DFT results

At the DFT-r2SCAN level, La5Rh3 in P4/ncc, tetragonal shows a volume of 27 Å³/atom.
At the r²SCAN+U level, LiCoSiO4 in P4122, tetragonal shows a volume of 9 Å³/atom.
At the DFT-r2SCAN level, ZnInGaAsPS in Cm, monoclinic shows a volume of 23 Å³/atom.
At the DFT-r2SCAN level, B4 zinc monoxide shows a volume of 12 Å³/atom. Measurements on it find a volume of 11.90 Å³/atom (293 K, diffraction).
At the DFT-r2SCAN level, HgCdTe2 in I-42d, tetragonal shows a volume of 35 Å³/atom.
According to DFT-r2SCAN, KBaCeSbO6 in F-43m, cubic has a volume of 15 Å³/atom.
According to r²SCAN+U, germanium(IV) oxide (GeO2) in I4/m, tetragonal (without spin polarization) has a volume of 11 Å³/atom. Experiment gives GeO2 (P42/mnm) a volume of 9.20 Å³/atom (diffraction).
According to r²SCAN+D4, Mo4P3Te2 in R3m, rhombohedral has a volume of 18 Å³/atom.